Simulation summary

hexagonal W₃TlO₉ (P6mm), biaxially strained by -1.2% in the (101̄0) plane by PBEsol => average DOS within approximately ±0.4 eV of the Fermi level 0.142 states/eV per atom
Mo2CoNiP2 (P-62m), at 1.5 GPa by RPBE => average DOS within approximately ±0.4 eV of the Fermi level 0.639 states/eV per atom
monoclinic Co₃NiSiGe (Pm), biaxially strained by +4.5% in the (010) plane by PBE => average DOS within approximately ±0.4 eV of the Fermi level 0.917 states/eV per atom, spin polarisation near the Fermi level -33.07 %, largest local magnetic moment (spin contribution) 0.817 Bohr magnetons, total energy per atom referenced to zero strain 35.11 meV/atom, half-trace of the in-plane stress tensor (compression negative) 10.01 GPa
TaTiN2 (Cm), Imm2 order with 62% unlike pairs by LDA => average DOS within approximately ±0.4 eV of the Fermi level 0.576 states/eV per atom
Co3S4 (Fd-3m), +1.6% uniaxial strain along [001] by LDA => average DOS within approximately ±0.4 eV of the Fermi level 0.656 states/eV per atom
tetragonal CrAu₄ (I4/m), alternating spin-up and spin-down (101) planes by PBEsol => average DOS within approximately ±0.4 eV of the Fermi level 0.506 states/eV per atom, largest local magnetic moment (spin contribution) 4.085 Bohr magnetons [expt.: CrAu4 (Au4X structure, I4/m): ordered moment 3.2 μB (for Cr, literature magnetic measurement)]
trigonal TaNb₂C₃ (P3m1), in the unit cell of TaNb₂N₃ by r2SCAN+rVV10 (remark: doubtful: the average over energy may be far from the value at the Fermi level itself, and can even change the other way) => average DOS within approximately ±0.4 eV of the Fermi level 0.592 states/eV per atom
tetragonal Al₈Te₃Se₂S₃ (P4mm) by LDA => average DOS within approximately ±0.4 eV of the Fermi level 0.289 states/eV per atom
trigonal Si₆Ge₅Sn (P3m1), +2% [0001] uniaxial strain by rev-vdW-DF2 => average DOS within approximately ±0.4 eV of the Fermi level 0.080 states/eV per atom
cubic LiCuTi₄S₈ (F4̄3m), +2% [111] uniaxial strain by r2SCAN (remark: doubtful) => average DOS within approximately ±0.4 eV of the Fermi level 0.480 states/eV per atom
orthorhombic WSnS₂Te₂ (Imm2), biaxially strained by -1% in the (100) plane by PBEsol => average DOS within approximately ±0.4 eV of the Fermi level 0.455 states/eV per atom, total energy per atom referenced to zero strain 0.929 meV/atom, half-trace of the in-plane stress tensor (compression negative) -0.466 GPa
Ga3B3N5As (P3m1) by revPBE (remark: doubtful) => average DOS within approximately ±0.4 eV of the Fermi level 0.108 states/eV per atom
trigonal NbWAl₁₀ (P312), biaxially strained by -1.5% in the (0001) plane by revTPSS (remark: doubtful) => average DOS within approximately ±0.4 eV of the Fermi level 0.301 states/eV per atom
monoclinic Sn₅Si₃C₄ (Pm) by PBE => average DOS within approximately ±0.4 eV of the Fermi level 0.120 states/eV per atom
Fe2ZrO4 (Fd-3m) by PBE => average DOS within approximately ±0.4 eV of the Fermi level 0.557 states/eV per atom, spin polarisation near the Fermi level -99.99 %, largest local magnetic moment (spin contribution) 3.516 Bohr magnetons
orthorhombic MnNi₂Cu (Cmmm), +1% [100] uniaxial strain, lateral dimensions fixed by LDA (remark: doubtful) => average DOS within approximately ±0.4 eV of the Fermi level 0.886 states/eV per atom